First-principles data

- S2 Sc2 Te1 (#71), +3% (100) biaxial strain: PBEsol0 calculated minimum direct band gap 2.771 eV
- B2 Ga1 P3 (#156), +1.6% (0001) biaxial strain: r2SCANh calculated minimum direct band gap 1.966 eV, E_strain 6.638 meV per atom, mean in-plane stress (negative in compression) 4.649 GPa
- SnGe5S2Te4 (Cm), +2% uniaxial strain along [100], other dimensions held: LDA calculated minimum direct band gap 0.404 eV
- fluorite CaF2, under uniaxial strain of +1.5% in the [110] direction: HSE calculated minimum direct band gap 9.649 eV; vs measured: unstrained CaF2 (Fm-3m): smallest direct gap = 12.1 eV (far-UV reflectance)
- Ge5Si (P3m1): rMGGAC calculated minimum direct band gap 1.406 eV
- Cd3 Mg1 Te4 (#156): RS-DDH calculated minimum direct band gap 1.913 eV
- Ag2 S2 Sr1 (#141), under uniaxial strain of +1% in the [110] direction: GGA-PBEsol calculated minimum direct band gap 1.851 eV
- Li2 Si1 Zn1 (#216): PBE0 calculated minimum direct band gap 2.289 eV